Computed values

rhombohedral In1 Sb1 Se1 Te2 in R3m, no. 160 / revPBE+D3 (remark: doubtful: the gap is so narrow that the bands may be inverted) / mean electron mass 0.21 m_e
chalcopyrite silver gallium ditelluride / WC / energy of formation -0.2 eV/atom; vs observed: formation enthalpy -140.2 kJ/mol
trigonal C1 Ge1 Si2 in P3m1, no. 156, C-site B (B_C) (site 2 of 2), 25% B substitution / PBE / lattice constant a 3.483 Å / lattice constant c 12.07 Å / mean distance from the doped site to its 4 nearest neighbours 2.042 Å / change in volume per atom 1.552 %
BaCu2O2 in I41/amd / MACE-MPA-0+D3(BJ) (machine-learned potential) / volume 16 Å³/atom; vs observed: volume 16.48 Å³/atom (diffraction)
rhombohedral Pb1 Sb2 Te4 in R-3m, no. 166 / HSE06 / calculated smallest direct gap 0.422 eV
monoclinic Al2 In1 N3 in P21, no. 4 / PBE / lattice constant a 3.256 Å / lattice constant b 5.274 Å / lattice constant c 8.723 Å
YAl2 in Fd-3m, neutral Y-on-Al antisite, 24-atom cell / WC / density of states within about 0.4 eV of the Fermi level 0.575 states/eV per atom
beta-trisilicon tetranitride, neutral missing Si atom (v_Si), Si-rich limit, 28-atom supercell / r2SCAN (remark: doubtful: it includes the strain energy of another functional's geometry) / defect formation energy 12.2 eV